| Crystal | Space group | System | Theory | V/N [Å3/atom] | experiment |
|---|---|---|---|---|---|
| La2Ir4GeSi3 | P-4m2, No. 115 | - | PET-OMat-S (machine-learned potential) | 18 | - |
| Sn3ZrS4Se4 | P2/m, No. 10 | - | r²SCAN+D3(BJ) | 25 | - |
| Bi2S2Se | R3m, No. 160 | - | LDA | 25 | - |
| ZrHf3Si3Ge | Pm, No. 6 | - | PET-OMat-S (machine-learned potential) | 18 | - |
| ScZn3AlO6 | R3m, No. 160 | biaxially strained by -2.25% in the (11-20) plane | HSE06 | 11 | - |
| MgZrSe2 | P63/mmc, No. 194 | - | SOGGA11 | 20 | - |
| PbZn3SeTe3 | Amm2, No. 38 | - | PET-OMat-S (machine-learned potential) | 32 | - |
| CoPtNi2 | I-4m2, No. 119 | - | PET-OMat-S (machine-learned potential) | 12 | - |
| Zr3Pt4Sb2As2 | I-42m, No. 121 | - | r2SCAN | 22 | - |
| TiMo2Al2 | P4/mbm | - | r2SCAN | 15 | - |
| Ga5Al3As8 | Cm, No. 8 | at 8 GPa | r2SCAN | 21 | - |
| PbSi5Se8 | C2/m, No. 12 | - | r²SCAN+rVV10 | 22 | - |
| Hf2MnPt9 | P4/mmm, No. 123 | - | PBEsol | 15 | - |
| MnTi2Se4 | C2/m, No. 12 | parallel (FM) spin order | PBEsol | 19 | - |
| KLaZr2O6 | P4/mmm, No. 123 | - | MACE-MPA-0 (machine-learned potential) | 15 | - |
| C2H2N4O12 | P21/c | -2.4% biaxial strain in the (010) plane | PET-OMat-S+D3(BJ) (machine-learned potential) | 12 | unstrained C2H2N4O12 (P21/c): volume = 11.43 Å³/atom (173 K, diffraction) |
| NiGeSe2 | P4/nmm, No. 129 | - | rev-vdW-DF2 | 21 | - |
| ilmenite cadmium metatitanate | R-3, No. 148 | - | r2SCAN | 12 | volume = 11.85 Å³/atom (diffraction) |
| Ta6MoW4Co | Imm2 | - | PBEsol | 16 | - |
| CuGeIn2O5 | P3m1, No. 156 | - | r²SCAN+rVV10 | 12 | - |
| La2Sc4Sb2S | Cm, No. 8 | - | PBEsol | 25 | - |
| FeIr4In3 | P4/mmm, No. 123 | biaxially strained by -1.2% in the (001) plane | MACE-MPA-0 (machine-learned potential) | 16 | - |
| scandium sesquioxide | Pbca, No. 61 | - | rigid-ion Morse (force field) | 12 | Sc2O3 (Ia-3): volume = 11.80 Å³/atom (diffraction) |
| Ba2Pd2TeSeO12 | C2, No. 5 | - | HSE06 | 15 | - |
| Ba2Pt3CuSn4 | P-4m2 | +1.5% uniaxial strain along [001] | HSE06 | 24 | - |
| Ba2Ir2Al7Ga | P2/m, No. 10 | - | PBEsol | 21 | - |
| Pd2Zn3 | P-3m1, No. 164 | - | r2SCAN | 16 | - |
| V2Os | P-3m1, No. 164 | - | SevenNet-l3i5 (machine-learned potential) | 14 | - |
| rock-salt SnTe | Fm-3m | +0.5% uniaxial strain along [111] | PBEsol | 31 | unstrained SnTe (Fm-3m): volume = 31.55 Å³/atom (diffraction) |
| CaSbNO2 | I4/mcm, No. 140 | - | LAK | 12 | - |
| Ga2B3N3P2 | I-4m2 | at 6 GPa | SevenNet-l3i5 (machine-learned potential) | 10 | - |
| NiCu2 | C2/m, No. 12 | at 16 GPa | EAM (force field) | 11 | - |